InSe, sheet, -1.2% uniaxial strain in its plane, at right angles to a shortest lattice vector / PBE0@PBE / calculated direct gap E_g,dir 2.921 eV
monoclinic Hf2In2O7 [C2/m, monoclinic] / DFT-PBE (remark: doubtful: it includes the strain energy of another functional's geometry) / formation energy -2.44 eV atom⁻¹
hexagonal SiGe [P6_3/mmc, hexagonal] / MS2 (remark: doubtful: it includes the strain energy of another functional's geometry) / relative total energy (Cm phase taken as zero) 415.8 meV/atom
CaSb2Co2O7 [C2] / PBE+U / formation energy -1.80 eV atom⁻¹
tetragonal SnCdSe2 [P4mm, tetragonal] / DFT (LDA) / average DOS within approximately ±0.2 eV of the Fermi level 0.266 states/eV per atom / ⟨v_F⟩ 4.383 10⁵ m/s
monoclinic ReSnSe4 [P2/m, monoclinic] / r²SCAN+rVV10 (remark: doubtful: the run may have ended in a false, metastable or unconverged electronic or spin state) / magnetic moment 0.23 Bohr magnetons per atom
alpha-Ti [P63/mmc] / EAM (force field) / lowest q = 0 optical phonon frequency ν_opt (minus sign if imaginary) 118.6 cm⁻¹
trigonal PdCoMn [P3m1, trigonal] / DFT (LDA) (remark: doubtful: it includes the strain energy of another functional's geometry) / formation energy 0.38 eV atom⁻¹
monoclinic Ga4N2PAs [Pm, monoclinic], biaxially strained by +1.6% in the (010) plane / PET-OMat-S (machine-learned potential) / ΔE vs. the undeformed cell 4.643 meV/atom / average in-plane normal stress (+ tensile, − compressive) 2.664 GPa
chalcopyrite ZnSnAs2 [I-42d] / DFT-PBEsol / bulk elastic modulus 61 GPa
rhombohedral Pb2SSe [R-3m, rhombohedral] / HSE06@PBE / calculated direct gap E_g,dir 0.591 eV [measured: PbS0.5Se0.5 (alloy, Fm-3m): band gap = 0.33 eV (300 K)]
rhombohedral AlGaIn2O6 [R3, rhombohedral] / GW (G₀W₀@PBE) / calculated direct gap E_g,dir 3.895 eV
monoclinic ZnCdO2 [Cm, monoclinic], 50% unlike-species pairs, Cm ordering / DFT-PBEsol / calculated bandgap 0.00 eV
orthorhombic ZrCe2O6 [Immm, orthorhombic], biaxially strained by +0.5% in the (100) plane / DFT-PBE / longest Ce–neighbour distance in the first coordination sphere 2.385 angstrom / out-of-plane strain ε_⊥ for the (100) orientation -0.478 %
cubic TiSiO4 [F-43m, cubic], under an applied pressure of 2 GPa / BLYP / electron effective mass m* 3.71 mₑ
orthorhombic ZnSn3O4 [Amm2, orthorhombic] / PBE+D3(BJ) / formation energy -1.27 eV atom⁻¹
rock-salt EuS, uniaxial ε_[111] = +1.6%, ε_⊥ = 0 / DFT-PBE (remark: doubtful) / average DOS within approximately ±0.2 eV of the Fermi level 0.716 states/eV per atom / spin polarization near the Fermi level 83.41 %
tetragonal InBAs2 [P-4m2, tetragonal], biaxially strained by +4.5% in the (001) plane / DFT-r2SCAN (remark: without LO-TO splitting) / ω_max(Γ) 554 cm⁻¹
rhombohedral BiKTe2 [R-3m, rhombohedral], biaxially strained by -0.8% in the (0001) plane / HSE06@PBE / calculated bandgap 1.66 eV
orthorhombic Al2Ni [Immm, orthorhombic], biaxially strained by -0.8% in the (001) plane / DFT-r2SCAN / V/N 13.0 A^3/atom
cubic Fe3Si [Pm-3m, cubic], constrained to the Fe3Ge lattice / DFT-PBEsol / lowest q = 0 optical phonon frequency ν_opt (minus sign if imaginary) 196.4 cm⁻¹
tetragonal ReNiCa3Se7 [I4mm, tetragonal], under an applied pressure of 1.5 GPa / DFT-PBEsol / volume change -3.075 %
Hg2ZnTe3 [C2], -2% biaxial strain in the (100) plane / DFT-PBEsol (remark: without LO-TO splitting) / ω_max(Γ) 201 cm⁻¹
trigonal Ni5Fe [P-3m1, trigonal], under an applied pressure of 6 GPa / DFT-PBE (remark: doubtful) / average DOS within approximately ±0.2 eV of the Fermi level 1.344 states/eV per atom / spin polarization near the Fermi level -73.26 % / highest spin magnetic moment among all atomic sites 2.498 μB
orthorhombic SnCuNi2 [Pmm2, orthorhombic] / MACE-MPA-0 (machine-learned potential) / formation energy -0.12 eV atom⁻¹
tetragonal WNbO4 [I-4m2, tetragonal], biaxially strained by +2.4% in the (001) plane / DFT-PBE / average DOS within approximately ±0.2 eV of the Fermi level 0.281 states/eV per atom / ΔE vs. the undeformed cell 27.88 meV/atom / average in-plane normal stress (+ tensile, − compressive) 15.53 GPa
spinel Ni2MgO4 / WC / magnetic moment 0.29 Bohr magnetons per atom
CoAgCu3 [I4mm] / PET-OMat-S (machine-learned potential) / formation energy 0.15 eV atom⁻¹
hexagonal Lu2O3, constrained to the Y2O3 lattice / DFT-PBEsol (remark: without LO-TO splitting) / ω_max(Γ) 479 cm⁻¹ [measured: unstrained Lu2O3 (Ia-3): highest zone-centre phonon = 612 cm⁻¹ (Raman)]
tetragonal Sr4Sb2O [I4/mmm, tetragonal], constrained to the Ba4Sb2O lattice / MACE-MPA-0+D3(BJ) (machine-learned potential) (remark: without LO-TO splitting) / ω_max(Γ) 207 cm⁻¹
trigonal HgCd2Te3 [P3m1, trigonal] / DFT-PBE / V/N 36.1 A^3/atom
orthorhombic SnTeO4 [Cmmm, orthorhombic] / PBE0@PBE / calculated bandgap 2.12 eV